Calculated properties

Q: What does PET-OMat-S+D3(BJ) (machine-learned potential) give for ordered Mg₀.₄Cd₀.₄Hg₀.₂Te [#5]?
A: The bulk modulus is 38 GPa.

Q: What does EAM (force field) give for CoCu₂ [#12]?
A: The bulk modulus is 131 GPa.

Q: What does DFT-PBEsol give for CoPtNi [P3m1]?
A: The bulk modulus is 245 GPa.

Q: What does DFT-r2SCAN give for magnesium antimonate (MgSb₂O₆) [#136]?
A: The bulk modulus is 187 GPa.

Task: estimate the EAM (force field) result for AuCu₃ [#187].
Answer: bulk modulus 127 GPa
Experiment gives AuCu3 (Pm-3m) a bulk modulus of 152 GPa.

Task: estimate the DFT-PBEsol result for CaLa [#221].
Answer: bulk modulus 25 GPa

Q: What does SevenNet-l3i5 (machine-learned potential) give for ordered CdS₀.₂Se₀.₈ [#160]?
A: The bulk modulus is 46 GPa.

Q: What does MACE-MPA-0 (machine-learned potential) give for Ba₂OI₂ [#72]?
A: The bulk modulus is 23 GPa.

Q: What does SevenNet-0+D3(BJ) (machine-learned potential) give for ordered Sn₀.₅Si₀.₂₅Ge₀.₂₅O₂ [#82]?
A: The bulk modulus is 192 GPa.

Task: estimate the PET-OMat-S (machine-learned potential) result for Mn₃FeCo₄B₄ [#38].
Answer: bulk modulus 207 GPa

Q: What does PET-OMAD-S (machine-learned potential) give for HfZr₂In₃C₆ [#6]?
A: The bulk modulus is 173 GPa.

Q: What does MACE-MPA-0 (machine-learned potential) give for ilmenite-type LN?
A: The bulk modulus is 75 GPa.
Experimentally, LiNbO3 (R3c) has a bulk modulus of 115.4 GPa (single crystal, 298 K, constant E, Reuss value from measured single-crystal elastic constants).

Task: estimate the DFT-PBEsol result for InGaAl4P6 [C222].
Answer: bulk modulus 83 GPa

Q: What does MACE-MPA-0 (machine-learned potential) give for LaSi2NbO8 [I-4m2]?
A: The bulk modulus is 163 GPa.

Task: estimate the PET-OMAD-S (machine-learned potential) result for CsAg₂I₃ [#63].
Answer: bulk modulus 10 GPa

Task: estimate the DFT-PBEsol result for BaCa₂NSb [#123].
Answer: bulk modulus 52 GPa